Compound, Space group, System, expt., Functional, Result
Y4Pb5Ge, C2/m, -, -, GGA-PBEsol, atomic volume 27 Å3/atom
MoAlO2, R-3m, -, -, r²SCAN, atomic volume 11 Å3/atom
rock-salt InN, Fm-3m, -1.6% biaxial strain in the (001) plane, unstrained InN (P63mc): volume 15.39 Å³/atom (diffraction), GFN1-xTB (tight binding), atomic volume 14 Å3/atom
Sc3Mn2IrSnGe2, Amm2, +4.5% strain applied along the [010] axis, -, MACE-MPA-0 (machine-learned potential), energy difference ΔE with respect to the unstrained lattice 8.765 meV per atom; uniaxial stress σ (positive in tension) 3.546 GPa